First-principles data

cubic manganese aluminum (MnAl) (space group Pm$\bar{3}$m) by DFT (LDA) (remark: without LO-TO splitting) -> highest-frequency Γ mode without LO–TO splitting 354 cm⁻¹
tetragonal LaC2 (space group I4/mmm), +1.6% uniaxial strain along [001], other dimensions held by DFT-PBEsol (remark: without LO-TO splitting) -> highest-frequency Γ mode without LO–TO splitting 1638 cm⁻¹
hcp elemental cadmium (space group P6$_3$/mmc), -4.5% biaxial strain parallel to (0001) by AM05 (remark: without LO-TO splitting) -> highest-frequency Γ mode without LO–TO splitting 98 cm⁻¹
Sc2S2Se (space group P-3m1) by DFT (LDA) (remark: without LO-TO splitting) -> highest-frequency Γ mode without LO–TO splitting 381 cm⁻¹
hexagonal gallium monosulfide, uniaxially strained by +1.5% along [1$\bar{1}$00], zero transverse strain by PBE+D3(BJ) (remark: without LO-TO splitting) -> highest-frequency Γ mode without LO–TO splitting 354 cm⁻¹; vs observed: unstrained GaS (β, P63/mmc): highest zone-centre phonon 360.6 cm⁻¹ (single crystal, 298 K, A1g, highest Raman-active mode, Raman scattering)
rocksalt common salt (space group Fm$\bar{3}$m) by DFT-PBEsol (remark: without LO-TO splitting) -> highest-frequency Γ mode without LO–TO splitting 171 cm⁻¹; vs observed: NaCl (Fm-3m): highest zone-centre phonon 164 cm⁻¹ (film, far-infrared transmission)
orthorhombic Pd$_2$GeSi (space group Pmc2$_1$) by MACE-MPA-0 (machine-learned potential) (remark: without LO-TO splitting) -> highest-frequency Γ mode without LO–TO splitting 298 cm⁻¹
rhombohedral Sb$_2$STe$_2$ (space group R3m), -0.5% biaxial strain parallel to (0001) by DFT (LDA) (remark: without LO-TO splitting) -> highest-frequency Γ mode without LO–TO splitting 210 cm⁻¹
anatase-type zirconium(IV) oxide by DFT-r2SCAN (remark: without LO-TO splitting) -> highest-frequency Γ mode without LO–TO splitting 618 cm⁻¹; vs observed: ZrO2 (monoclinic, P21/c): highest zone-centre phonon 757 cm⁻¹ (highest Raman-active mode, Raman spectroscopy)
orthorhombic MgW (space group Cmmm) by DFT (LDA) (remark: without LO-TO splitting) -> highest-frequency Γ mode without LO–TO splitting 296 cm⁻¹
cubic Ag2O (space group Pn-3m), +0.75% uniaxial strain along [110] by PET-MAD-S 1.6 (machine-learned potential) (remark: without LO-TO splitting) -> highest-frequency Γ mode without LO–TO splitting 546 cm⁻¹; vs observed: unstrained Ag2O (Pn-3m): highest zone-centre phonon 540 cm⁻¹ (powder, 300 K, far-infrared absorption)
tetragonal Zr$_2$Fe$_4$SnC (space group P4/mmm) by PET-OMat-S (machine-learned potential) (remark: without LO-TO splitting) -> highest-frequency Γ mode without LO–TO splitting 287 cm⁻¹
CsCl-type caesium hydride by PET-MAD-S 1.6 (machine-learned potential) (remark: without LO-TO splitting) -> highest-frequency Γ mode without LO–TO splitting 426 cm⁻¹
rhombohedral KBiTe$_2$ (space group R$\bar{3}$m), +0.8% biaxial strain parallel to (0001) by DFT-r2SCAN (remark: without LO-TO splitting) -> highest-frequency Γ mode without LO–TO splitting 127 cm⁻¹
tetragonal Mg$_2$PdZn (space group P4/mmm), -2% axial strain in the [110] direction by PET-OMat-S (machine-learned potential) (remark: without LO-TO splitting) -> highest-frequency Γ mode without LO–TO splitting 266 cm⁻¹
orthorhombic Mg$_3$ZnO$_4$ (space group Imm2) by DFT-PBE (remark: without LO-TO splitting) -> highest-frequency Γ mode without LO–TO splitting 541 cm⁻¹
InGaAlSb3 (space group P3m1) by DFT-PBE (remark: without LO-TO splitting) -> highest-frequency Γ mode without LO–TO splitting 302 cm⁻¹
YScO3 (space group P3m1), on the lattice of InScO3 by DFT-PBEsol (remark: without LO-TO splitting) -> highest-frequency Γ mode without LO–TO splitting 577 cm⁻¹
cubic Li$_3$Pb (space group Fm$\bar{3}$m), at the lattice parameters of Li$_3$Ge by MACE-MPA-0 (machine-learned potential) (remark: without LO-TO splitting) -> highest-frequency Γ mode without LO–TO splitting 423 cm⁻¹
L10 PtPd by EAM (force field) (remark: without LO-TO splitting) -> highest-frequency Γ mode without LO–TO splitting 194 cm⁻¹
W4Mo3 (space group Fmm2) by PET-MAD-S 1.6 (machine-learned potential) (remark: without LO-TO splitting) -> highest-frequency Γ mode without LO–TO splitting 213 cm⁻¹
TiAl2 (space group Cmmm) by PET-OMAD-S (machine-learned potential) (remark: without LO-TO splitting) -> highest-frequency Γ mode without LO–TO splitting 346 cm⁻¹
tetragonal Cs$_2$LiBiBr$_6$ (space group P4/mmm) by SevenNet-0 (machine-learned potential) (remark: without LO-TO splitting) -> highest-frequency Γ mode without LO–TO splitting 173 cm⁻¹
Hg2SSe (space group P3m1) by DFT-PBE (remark: without LO-TO splitting) -> highest-frequency Γ mode without LO–TO splitting 224 cm⁻¹
tetragonal WSO$_6$ (space group P4mm) by PW91 (remark: without LO-TO splitting) -> highest-frequency Γ mode without LO–TO splitting 1213 cm⁻¹
cooperite (platinous sulfide) by DFT-PBEsol (remark: without LO-TO splitting) -> highest-frequency Γ mode without LO–TO splitting 475 cm⁻¹
orthorhombic Zn$_3$PAs (space group Cmme) by PET-MAD-S 1.6 (machine-learned potential) (remark: without LO-TO splitting) -> highest-frequency Γ mode without LO–TO splitting 303 cm⁻¹
tetragonal Co$_2$GaAl (space group P4/mmm), -0.8% biaxial strain parallel to (100) by DFT-PBE (remark: without LO-TO splitting) -> highest-frequency Γ mode without LO–TO splitting 356 cm⁻¹
InBr (space group Cmcm), +2% uniaxial strain along [100] by DFT (LDA) (remark: without LO-TO splitting) -> highest-frequency Γ mode without LO–TO splitting 112 cm⁻¹
CdZnO2 (space group R3m), +1% uniaxial strain along [0001] by PET-OMat-S (machine-learned potential) (remark: without LO-TO splitting) -> highest-frequency Γ mode without LO–TO splitting 512 cm⁻¹
epsilon-iron monosilicide (space group P2$_1$3) by DFT-PBEsol (remark: without LO-TO splitting) -> highest-frequency Γ mode without LO–TO splitting 481 cm⁻¹; vs observed: highest zone-centre phonon 466 cm⁻¹ (cubic, single crystal, 20 K, infrared reflectivity with Kramers-Kronig analysis)
monoclinic SnTiReTe$_6$ (space group Cm) by PET-OMat-S (machine-learned potential) (remark: without LO-TO splitting) -> highest-frequency Γ mode without LO–TO splitting 274 cm⁻¹